Simulation summary

We ran r2SCAN on KMgBe3F9 (space group R3) and found that its magnetization M is 0.00 μ_B/atom.
We ran r2SCAN on ZrFe4P12 (space group Im-3) and found that its magnetization M is 0.00 μ_B/atom.
We ran PBE on ScNiGe (space group I4/mmm) and found that its magnetization M is 0.00 μ_B/atom.
We ran r2SCAN+rVV10 on barium orthotitanate (space group I4/mmm) and found that its magnetization M is 0.00 μ_B/atom.
When Li2CuAs (space group F-43m) is calculated with HSE06, the magnetization M is 0.00 μ_B/atom.
When K2LiScSb2 (space group C222) is calculated with r2SCAN, the magnetization M is 0.00 μ_B/atom.
When Li3CuSe2 (space group Ibam) is calculated with r2SCAN, the magnetization M is 0.00 μ_B/atom.
We ran r2SCAN+rVV10 on Rb2(OH)Br (space group P2_1/m) and found that its magnetization M is 0.00 μ_B/atom.
When Pd6GeSbP (space group P-6) is calculated with r2SCAN, the magnetization M is 0.00 μ_B/atom.
When BaGdCuTe3 (space group Cmcm) is calculated with r2SCAN+rVV10, the magnetization M is 0.00 μ_B/atom.
We ran r2SCAN+U on BaCdCo2O5 (space group P4mm) and found that its magnetization M is 0.13 μ_B/atom.
When Ca3Ru2Ga2Si4 (space group Immm) is calculated with r2SCAN, the magnetization M is 0.00 μ_B/atom.
When lutetium oxychloride (space group Amm2) is calculated with r2SCAN, the magnetization M is 0.00 μ_B/atom.
We ran r2SCAN+U on Rb5Ni2Pd3F15 (space group R-3m) and found that its magnetization M is 0.00 μ_B/atom.
We ran PBE on Zr3Ga2 (space group P4/mbm) and found that its magnetization M is 0.00 μ_B/atom.
When Be2AlB (space group Cmcm) is calculated with r2SCAN, the magnetization M is 0.00 μ_B/atom.
We ran r2SCAN+rVV10 on ordered Ba0.5Sr0.5S2 (space group C2) and found that its magnetization M is 0.00 μ_B/atom.
We ran r2SCAN on MnTaO4 (space group I41md) and found that its magnetization M is 0.67 μ_B/atom.
We ran HSE06 on KMgH2(BH4) (space group Cm) and found that its magnetization M is 0.00 μ_B/atom.
We ran HSE06 on LuBiWO6 (space group C2/m) and found that its magnetization M is 0.00 μ_B/atom.
When LiLuW2O8 (space group P2/c) is calculated with r2SCAN, the magnetization M is 0.00 μ_B/atom.
We ran r2SCAN0 on MgHfF6 (space group Fm-3m) and found that its magnetization M is 0.00 μ_B/atom.
When cubic magnesium hexafluorozirconate is calculated with HSE06, the magnetization M is 0.00 μ_B/atom.
We ran PBE on Li6NH3 (space group Pm-3n) and found that its magnetization M is 0.00 μ_B/atom.
When ScTeI (space group Pmmn) is calculated with r2SCAN+D3, the magnetization M is 0.00 μ_B/atom.
We ran HSE06 on TlYbF3 (space group Pm-3m) and found that its magnetization M is 0.02 μ_B/atom.
We ran r2SCAN on MgCN2 (space group R-3m) and found that its magnetization M is 0.00 μ_B/atom.
We ran r2SCAN on CrNiPt (space group Imm2) and found that its magnetization M is 0.00 μ_B/atom.
When lithium copper vanadate (space group Imma) is calculated with r2SCAN+U, the magnetization M is 0.00 μ_B/atom. Experiment gives it a saturation moment per atom of 0.1643 μB (single crystal, in a saturating field, along c, 1.3 K, pulsed-field magnetisation).
We ran r2SCAN on Cr2Al (space group I4/mmm) and found that its magnetization M is 0.00 μ_B/atom.
We ran rev-vdW-DF2 on K2NaGaAs2 (space group Ibam) and found that its magnetization M is 0.00 μ_B/atom.
We ran r2SCAN on Sc2TiCrC4 (space group Immm) and found that its magnetization M is 0.00 μ_B/atom.